Calculated properties

[r2SCAN+U] Ni₂SiO₄ [Imma, #74] (remark: the magnetic order is undecided): highest magnetic moment on any atom = 1.71 μ_B, saturation magnetisation μ_0M_s = 0.00 T, energy advantage of parallel spin alignment over the best alternative arrangement = -17.8 meV per magnetic atom [experiment: Ni2SiO4 (Pnma): ordered moment = 2.03 μB (for Ni, 2 K, neutron powder diffraction)]